Computed values

* Pb2Zn2Se3Te [Pm]: r2SCAN meta-GGA (remark: without LO-TO splitting) highest-frequency Γ mode without LO–TO splitting 206 cm^-1
* SrCaNi2C2 [Fmmm]: PET-OMat-S (machine-learned potential) highest Γ-point phonon frequency of the simulation cell 780.6 cm^-1, mixing energy relative to CaNiC and SrNiC in the P42/mmc structure 12.45 meV per atom
* Cs4Sr4AsPBi2 [I4mm]: vdW-DF3-opt1 CBM effective mass 0.19 m₀
* Ti2SSeTe2 [Pm]: r2SCAN+D3(BJ) formation energy from the elements -1.15 eV per atom
* K3NaCl4 [Cmmm]: GW (G0W0 from HSE06) theoretical E_gap 8.44 eV
* GaAl3As3Sb [R3m]: HSE06 hybrid DFT formation energy from the elements -0.48 eV per atom
* Ti2HfC [P63/mmc], on the lattice of Ti2AlC: DFT (PBEsol) density of states N(E) averaged over approximately EF ± 0.2 eV 0.579 states/eV per atom
* PtPb2 [Fm-3m], with the lattice vectors of PtIn2: DFT-LDA theoretical E_gap 0.00 eV
* epsilon-bismuth sesquioxide, (100)-plane biaxial strain: +3%: DFT (PBEsol) volume per atom 18.0 Å^3/atom; vs experiment: unstrained Bi2O3 (Pccn): volume = 17.62 Å³/atom (293 K, diffraction)
* Sr2CuAl [R3m]: HSE06 hybrid DFT volume per atom 35.2 Å^3/atom
* Li4AgCl5 [R3m]: r2SCAN meta-GGA (remark: without LO-TO splitting) highest-frequency Γ mode without LO–TO splitting 428 cm^-1
* Fe2Co3Pd [P4mm]: HSE06 hybrid DFT (remark: doubtful: the cell isn't fully relaxed) density of states N(E) averaged over approximately EF ± 0.2 eV 0.326 states/eV per atom, spin polarisation near the Fermi level -27.51 %, largest atomic spin magnetic moment 3.433 μB
* CsLiMnTe2 [I-4m2]: LDA+U+SOC (remark: not the ground state) magnetic moment per atom 1.00 μB/atom
* CdPb2S3 [Immm], on the lattice of MgPb2S3: LAK theoretical E_gap 1.06 eV
* Ta4W2Mo3 [P-3m1]: r2SCAN meta-GGA density of states N(E) averaged over approximately EF ± 0.2 eV 0.598 states/eV per atom
* Ca2SeTe [P-6m2]: DFT-LDA (remark: without LO-TO splitting) highest-frequency Γ mode without LO–TO splitting 234 cm^-1